Calculated properties

KYGeS4 (P21)
functional: HSE06
theoretical widest DOS gap near the Fermi level EF: 3.555 eV
theoretical energy of the lowest unoccupied state relative to the highest occupied state: 3.555 eV
experiment: band gap = 3.15 eV

BeCu2SiTe4 (I-42m, No. 121), Se dopant on a Te site, 1-in-16 replacement
functional: TPSSh
theoretical widest DOS gap near the Fermi level EF: 0.711 eV
theoretical energy of the lowest unoccupied state relative to the highest occupied state: 0.711 eV

In4Ga2Te3Se3 (Cm, No. 8), As dopant on a Te site (next to 2 Ga and 1 In), 1-in-9 replacement
functional: optB88-vdW
theoretical widest DOS gap near the Fermi level EF: 0.313 eV
theoretical energy of the lowest unoccupied state relative to the highest occupied state: 0.000 eV

BaBiBS4 (P-1, No. 2), Zn dopant on a B site, 1-in-6 replacement
functional: HSE06
theoretical widest DOS gap near the Fermi level EF: 1.828 eV
theoretical energy of the lowest unoccupied state relative to the highest occupied state: 0.000 eV
experiment: undoped BaBiBS4 (C2/m): band gap = 2.34 eV (experimental value quoted from Geng et al.)

LaY3Sc4O12 (Pm), Lu substituting for Sc (site 2 of 2), 1 in 8
functional: r2SCAN
theoretical widest DOS gap near the Fermi level EF: 4.645 eV
theoretical energy of the lowest unoccupied state relative to the highest occupied state: 4.645 eV

2H-MoSe2, Y dopant on a Mo site, 1-in-8 replacement
functional: HISS
theoretical widest DOS gap near the Fermi level EF: 0.348 eV
theoretical energy of the lowest unoccupied state relative to the highest occupied state: 0.348 eV
cell spin magnetic moment: 3 μ_B
maximum local spin moment: 0.798 μ_B
experiment: undoped MoSe2 (2H, P63/mmc): band gap = 1.1 eV (bulk, indirect)

CdGa2SiO6 (P-3m1)
functional: DD-PBE0
theoretical widest DOS gap near the Fermi level EF: 2.963 eV
theoretical energy of the lowest unoccupied state relative to the highest occupied state: 2.963 eV

anti-Ruddlesden-Popper Na4OI2, Se dopant on an I site, 1-in-10 replacement
functional: HSE06
theoretical widest DOS gap near the Fermi level EF: 3.304 eV
theoretical energy of the lowest unoccupied state relative to the highest occupied state: 0.000 eV
cell spin magnetic moment: 1 μ_B
maximum local spin moment: 0.283 μ_B

AgIn2Te3I (P1, No. 1)
functional: HSE06
theoretical widest DOS gap near the Fermi level EF: 1.266 eV
theoretical energy of the lowest unoccupied state relative to the highest occupied state: 1.266 eV

CuBC4N4 (P-43m, No. 215), Ru dopant on a Cu site, 1-in-4 replacement
functional: BLYP
remark: doubtful
theoretical widest DOS gap near the Fermi level EF: 1.453 eV

In4Al3As6Sb (Cm, No. 8), neutral vacancy on the As sublattice (site 2 of 6), simulation box of 42 atoms
functional: HSE06
theoretical widest DOS gap near the Fermi level EF: 0.267 eV
theoretical energy of the lowest unoccupied state relative to the highest occupied state: 0.000 eV

CuHg2InS4 (Pmn2_1, No. 31), Si dopant on an In site, 1-in-4 replacement
functional: HSE06
theoretical widest DOS gap near the Fermi level EF: 0.768 eV
theoretical energy of the lowest unoccupied state relative to the highest occupied state: 0.000 eV

wurtzite CdTe
functional: DD-RSH-CAM
theoretical widest DOS gap near the Fermi level EF: 1.910 eV
theoretical energy of the lowest unoccupied state relative to the highest occupied state: 1.910 eV
experiment: CdTe (P63mc): band gap = 1.47 eV (film, UV-Vis absorption)

Cs2BrClF2 (I4mm, No. 107), neutral vacancy on the F sublattice (next to 1 Cl and 5 Cs), simulation box of 30 atoms
functional: r2SCAN
theoretical widest DOS gap near the Fermi level EF: 1.368 eV
theoretical energy of the lowest unoccupied state relative to the highest occupied state: 1.366 eV

GaBP2 (P-4m2), neutral Kr interstitial, 32-atom cell
functional: HSE06
theoretical widest DOS gap near the Fermi level EF: 0.965 eV
theoretical energy of the lowest unoccupied state relative to the highest occupied state: 0.965 eV

CuTiO3 (P-1), P substituting for O (site 3 of 3), 1 in 18
functional: HSE06
theoretical widest DOS gap near the Fermi level EF: 1.038 eV
theoretical energy of the lowest unoccupied state relative to the highest occupied state: 0.549 eV
cell spin magnetic moment: 1 μ_B
maximum local spin moment: 0.727 μ_B

InS (Pnnm)
functional: DD-PBE0
theoretical widest DOS gap near the Fermi level EF: 2.059 eV
theoretical energy of the lowest unoccupied state relative to the highest occupied state: 2.059 eV
experiment: band gap = 1.9 eV (orthorhombic)

coesite (SiO2) (C2/c, No. 15)
functional: r2SCAN
theoretical widest DOS gap near the Fermi level EF: 6.527 eV
theoretical energy of the lowest unoccupied state relative to the highest occupied state: 6.527 eV
experiment: SiO2 (quartz, P3121): band gap = 9.0 eV (approximate)

Cs2SeCl6 (Fm-3m, No. 225), neutral native Se interstitial, simulation box of 36 atoms
functional: HSE06
theoretical widest DOS gap near the Fermi level EF: 1.070 eV
theoretical energy of the lowest unoccupied state relative to the highest occupied state: 0.000 eV

NaAgCl6 (P-1, No. 2), Br dopant on a Cl site (3-fold site), 1-in-24 replacement
functional: DD-r2SCANH
theoretical widest DOS gap near the Fermi level EF: 2.525 eV
theoretical energy of the lowest unoccupied state relative to the highest occupied state: 2.105 eV

GeBi2Te4 (R-3m, No. 166), W dopant on a Bi site, 1-in-8 replacement
functional: HSE06
theoretical widest DOS gap near the Fermi level EF: 0.621 eV
theoretical energy of the lowest unoccupied state relative to the highest occupied state: 0.621 eV
cell spin magnetic moment: 3 μ_B
maximum local spin moment: 2.211 μ_B
experiment: undoped GeBi2Te4 (trigonal, R-3m): band gap = 0.19 eV

Pb8Se5Te3 (C2/m, No. 12), S dopant on a Te site (site 1 of 2), 1-in-9 replacement
functional: HSE06
theoretical widest DOS gap near the Fermi level EF: 0.935 eV
theoretical energy of the lowest unoccupied state relative to the highest occupied state: 0.935 eV

orthorhombic MgGeN2 (Pna2_1, No. 33)
functional: GW (G0W0@r2SCAN)
theoretical widest DOS gap near the Fermi level EF: 4.392 eV
theoretical energy of the lowest unoccupied state relative to the highest occupied state: 4.392 eV
experiment: MgGeN2 (Pna21): band gap = 4.28 eV (film, optical transmittance)

Mg3Cd3SSe5 (Cm), Bi substituting for Mg (site 2 of 3), 1 in 9
functional: GW (G0W0@r2SCAN)
theoretical widest DOS gap near the Fermi level EF: 1.382 eV
theoretical energy of the lowest unoccupied state relative to the highest occupied state: 0.908 eV

InGa3As2Sb2 (C2), Al substituting for In, 1 in 4
functional: HSE06
theoretical widest DOS gap near the Fermi level EF: 0.806 eV
theoretical energy of the lowest unoccupied state relative to the highest occupied state: 0.806 eV

WMo2Se2Te4 (P-6m2)
functional: HSE06
theoretical widest DOS gap near the Fermi level EF: 0.831 eV
theoretical energy of the lowest unoccupied state relative to the highest occupied state: 0.831 eV

MgCd6HgTe8 (Pm)
functional: HSE06
theoretical widest DOS gap near the Fermi level EF: 1.339 eV
theoretical energy of the lowest unoccupied state relative to the highest occupied state: 1.339 eV

Na2ZnSn2S6 (Fdd2, No. 43), Sb dopant on a Sn site, 1-in-8 replacement
functional: HSE06
remark: doubtful
theoretical widest DOS gap near the Fermi level EF: 0.908 eV
cell spin magnetic moment: 0.000 μ_B
maximum local spin moment: 0.000 μ_B
experiment: undoped Na2ZnSn2S6 (orthorhombic, Fdd2): band gap = 2.71 eV

In2SnO5 (Cmcm, No. 63), Ge dopant on an In site, 1-in-8 replacement
functional: PBEsol
theoretical widest DOS gap near the Fermi level EF: 1.136 eV
theoretical energy of the lowest unoccupied state relative to the highest occupied state: 0.000 eV

SrP3 (C2/m, No. 12), As dopant on a P site (site 2 of 4), 1-in-24 replacement
functional: HSE06
theoretical widest DOS gap near the Fermi level EF: 0.922 eV
theoretical energy of the lowest unoccupied state relative to the highest occupied state: 0.922 eV

La2Cd2PSbO2 (P4mm), S substituting for O, 1 in 8
functional: r2SCAN
theoretical widest DOS gap near the Fermi level EF: 1.067 eV
theoretical energy of the lowest unoccupied state relative to the highest occupied state: 1.067 eV

In6AlP7 (R3m, No. 160)
functional: r2SCANh
theoretical widest DOS gap near the Fermi level EF: 1.746 eV
theoretical energy of the lowest unoccupied state relative to the highest occupied state: 1.746 eV